- Ag3Cu2NiSn2 [Amm2]: DFT (PBEsol) unit-cell edge length a 4.447 Å, b lattice parameter 5.654 Å, lattice parameter c 10.10 Å, crystallographic density Dx 9.765 g/cm^3, avg. NN distance rNN 2.698 Å, smallest first-neighbour distance of copper 2.606 Å
- Ge2BiSb3Te8 [R3m]: DFT (PBE) unit-cell edge length a 4.332 Å, lattice parameter c 80.38 Å, crystallographic density Dx 6.636 g/cm^3, avg. NN distance rNN 3.024 Å, smallest first-neighbour distance of bismuth 3.083 Å, longest Bi bond length in the first coordination shell 3.359 Å
- InPbS2 [P4/mmm]: DFT (PBEsol) unit-cell edge length a 4.067 Å, lattice parameter c 5.771 Å, crystallographic density Dx 6.719 g/cm^3, avg. NN distance rNN 2.876 Å
- BaSrCd4As4 [P-3m1]: r2SCAN meta-GGA unit-cell edge length a 4.517 Å, lattice parameter c 15.19 Å, crystallographic density Dx 6.026 g/cm^3, avg. NN distance rNN 2.846 Å, smallest first-neighbour distance of barium 3.317 Å, longest Ba bond length in the first coordination shell 3.317 Å
- LiGeNbO5 [Pnma], -1.5% uniaxial strain along [100]: DFT (PBE) unit-cell edge length a 7.742 Å, b lattice parameter 6.785 Å, lattice parameter c 7.650 Å, crystallographic density Dx 4.173 g/cm^3, avg. NN distance rNN 1.812 Å, smallest first-neighbour distance of oxygen 1.760 Å [lab value: LiGeNbO5 (Pnma): a = 7.738, b = 6.706, c = 7.512 Å (diffraction, on the paper's own axes)]
- TbNi4P2 [P42/mnm]: DFT (PBE) unit-cell edge length a 7.089 Å, lattice parameter c 3.613 Å
- CdZnAsCl [R3m], at 2 GPa: DFT (PBEsol) unit-cell edge length a 4.087 Å, lattice parameter c 19.93 Å, crystallographic density Dx 4.979 g/cm^3, avg. NN distance rNN 2.473 Å, smallest first-neighbour distance of arsenic 2.362 Å, longest As bond length in the first coordination shell 2.508 Å
- Ga5PAs2Sb2 [R3m]: r2SCAN meta-GGA unit-cell edge length a 4.115 Å, lattice parameter c 50.38 Å, crystallographic density Dx 5.211 g/cm^3, avg. NN distance rNN 2.477 Å